Simulation summary

1. C14 Laves phase NbFe2 (space group P63/mmc): HSE06 local spin moment on Nb 0.58 Bohr magnetons, local spin moment on Fe 3.09 Bohr magnetons
2. monoclinic B4C (space group Cm, monoclinic): vdW-DF3-opt2 longitudinal acoustic velocity (vL) 14.1 km s⁻¹, S-wave velocity VS 8.83 km s⁻¹, ΘD 1493 K [experimental value: B4C (R-3m): transverse speed of sound = 8.7 km/s (ceramic), Debye temperature = 1480 K (polycrystal, from elastic constants, ultrasonic pulse-echo overlap); B4C (rhombohedral, R-3m): longitudinal speed of sound = 13800 m/s (300 K, nominally B4C)]
3. cubic Co3O4: r²SCAN0 calculated band gap 4.73 eV
4. CsCl-type ClTl: BLYP K0 18 GPa [experimental value: bulk modulus = 24 GPa (adiabatic)]
5. B2 HfRu (space group Pm-3m, cubic): OFR2 ΔHf -0.80 eV/atom [experimental value: formation enthalpy = -183.6 kJ/mol (calorimetry)]
6. Ni3Sn4 (space group C2/m): rVV10 isotropic modulus of rigidity 43.6 GPa, effective isotropic Young modulus Y 113 GPa, isotropic Poisson's ratio 0.297, elastic stiffness coefficient c11 162 GPa, elastic stiffness coefficient c12 61.3 GPa, elastic stiffness coefficient c13 57.0 GPa [experimental value: shear modulus = 50 GPa (293 K, from Young's modulus and Poisson's ratio measured in compression), Young's modulus = 133.3 GPa (293 K, static compression test), Poisson's ratio = 0.33 (monoclinic)]
7. orthorhombic PdSe2 (space group Pbca, orthorhombic): r²SCAN+rVV10 cohesive energy (Ec) 3.60 eV/atom
8. Ni2TiAl (space group Fm-3m): BLYP magnetization M 0.00 μB/atom
9. tetragonal Au2Ti (space group I4/mmm, tetragonal): SCAN volume 16.4 Å³ per atom [experimental value: volume = 16.74 Å³/atom (diffraction)]
10. catangasite (Ca3Ga3O14Si2Ta): optB86b-vdW ΔHf -2.81 eV/atom
11. half-Heusler MnNiSb: r²SCAN+D3 lattice constant a 5.858 Å [experimental value: a = 5.904 Å (half-Heusler)]
12. orthorhombic B2Bi2O7Zn (space group Pba2, orthorhombic): SCAN K0 107 GPa
13. orthorhombic MgSe4SnSr (space group Fdd2, orthorhombic): PBE+D3 lattice constant a 21.623 Å, lattice parameter b 21.808 Å, cell parameter along the c axis 13.365 Å [experimental value: a = 21.76, b = 21.858, c = 13.406 Å (293 K, diffraction, on the paper's own axes)]
14. h-HoMnO3: PBE lattice constant a 6.122 Å, cell parameter along the c axis 11.483 Å [experimental value: a = 6.142, c = 11.42 Å (hexagonal)]
15. Heusler Co2TiAl (space group Fm-3m): r²SCAN-L volume 12.5 Å³ per atom
16. triclinic K2Mn(SO4)2·2H2O (space group P-1, triclinic): vdW-DF2 calculated Eg (direct) 2.43 eV
17. hcp Lu: r²SCAN+rVV10 volume 28.8 Å³ per atom [experimental value: volume = 29.50 Å³/atom (diffraction)]
18. chalcopyrite CuInSe2 (space group I-42d): BEEF-vdW K0 48 GPa [experimental value: bulk modulus = 53.6 GPa (chalcopyrite)]
19. cubic Rb2S: r2SCAN volume 39.1 Å³ per atom [experimental value: volume = 37.31 Å³/atom (diffraction)]
20. zinc blende AlN: optB88-vdW ΔHf -1.65 eV/atom [experimental value: AlN (hexagonal, P63mc): formation enthalpy = -318 kJ/mol (298 K)]
21. rock salt SeSr (space group Fm-3m, cubic): r2SCAN volume 30.9 Å³ per atom [experimental value: volume = 30.23 Å³/atom (diffraction)]
22. Zn2PN3 (space group Cmc21): r2SCAN volume 10.4 Å³ per atom
23. tetragonal Ag2KS4Sb (space group I-42m, tetragonal): r²SCAN+D3 lattice constant a 6.858 Å, cell parameter along the c axis 8.356 Å [experimental value: a = 6.886, c = 8.438 Å (crystal structure determination)]
24. tetragonal scheelite BiO4V (space group I4_1/a, tetragonal): rev-vdW-DF2 lattice constant a 5.140 Å, cell parameter along the c axis 11.680 Å [experimental value: a = 5.147, c = 11.722 Å (tetragonal scheelite type)]
25. beta-AlF6K3: AM05 calculated band gap 6.59 eV
26. fluorite-type LaH2 (space group Fm-3m): vdW-DF3-opt2 magnetization M 0.00 μB/atom
27. C15 LaPt2: revTPSS volume 19.4 Å³ per atom [experimental value: volume = 19.63 Å³/atom (diffraction)]
28. tetragonal Br5RbSn2 (space group I4/mcm, tetragonal): HSE06 lattice constant a 8.542 Å, cell parameter along the c axis 15.319 Å [experimental value: a = 8.433, c = 14.735 Å (tetragonal, (NH4)Pb2Br5 type, 295 K, neutron powder diffraction)]
29. tetragonal CuLaOTe (space group P4/nmm, tetragonal): rev-vdW-DF2 volume 20.2 Å³ per atom
30. orthorhombic La2S5Zr (space group Pnma, orthorhombic): HSE06 lattice constant a 11.558 Å, lattice parameter b 8.189 Å, cell parameter along the c axis 7.411 Å [experimental value: a = 11.478, b = 8.201, c = 7.38 Å (100 K, diffraction, on the paper's own axes)]
31. cubic spinel CdCr2O4: HSE06 calculated Eg (direct) 4.17 eV
32. calcite-type BFeO3 (space group R-3c, rhombohedral): revTPSS (remark: in its own antiferromagnetic order) magnetization M 0.00 μB/atom